First-principles data

[r2SCAN] nickel titanium vanadium nitride NiTi2V2N3 in P-3m1: density = 6.15 g/cm³, energy above competing phases = 206 meV/atom, cohesive energy = 5.91 eV/atom, states at Fermi level = 0.73 per eV per atom
[r2SCAN+U] 4H-MnBaO3 in P6_3/mmc: largest atomic moment = 2.56 μB, magnetisation = 0.00 T, lead of parallel spins over the best other order = -56 meV per magnetic atom; vs expt.: MnBaO3 (P63cm): ordered moment = 1.31 μB (for Mn, at 1.7 K, by neutron diffraction, on a powder)
[r2SCAN] tin silicide SnSi3 in Cmmm: volume = 22.7 Å³/atom
[r2SCAN+rVV10] Mo2PN4 in Fd-3m: net moment = 0.00 μB/atom
[r2SCAN+U] Lu3CuO6 in P-1: net moment = 0.00 μB/atom
[r2SCAN] Zr3BN5 in P2/m: density = 5.51 g/cm³, energy above competing phases = 144 meV/atom, cohesive energy = 6.81 eV/atom, states at Fermi level = 0.10 per eV per atom
[r2SCAN+rVV10] GeIrF8 in C2/c: energy of formation = -2.08 eV/atom
[r2SCAN] LaHf4Mo2 in P3: density = 11.21 g/cm³, energy above competing phases = 69 meV/atom, cohesive energy = 5.81 eV/atom, states at Fermi level = 0.81 per eV per atom